Computed values

We ran r²SCAN+rVV10 on MgCa$_2$H$_2$O$_2$ [I4/mmm, tetragonal] and found that its volume is 12.8 Å³ per atom.
When Zr3Al (Pm-3m) is measured, the volume is 21.18 Å³/atom (diffraction). We ran GGA-PBE on Zr3Al [Pm-3m] and found that its volume is 21.0 Å³ per atom.
When PtPdCsGe$_2$ [I4mm, tetragonal] is calculated with r²SCAN+rVV10, the volume is 25.9 Å³ per atom.
When AlNiDy [P$\bar{6}$2m, hexagonal] is calculated with r²SCAN, the volume is 17.8 Å³ per atom.
When LiBa2Si3 [P6/mmm] is calculated with GGA-PBE, the volume is 27.0 Å³ per atom.
We ran r²SCAN on K$_2$GeWO$_6$ [Fm$\bar{3}$m, cubic] and found that its volume is 11.4 Å³ per atom.
When SnInF$_3$ [R$\bar{3}$, rhombohedral] is calculated with optB86b-vdW, the volume is 19.8 Å³ per atom.
We ran r²SCAN on YNaTe$_2$ [R$\bar{3}$m, rhombohedral] and found that its volume is 31.8 Å³ per atom.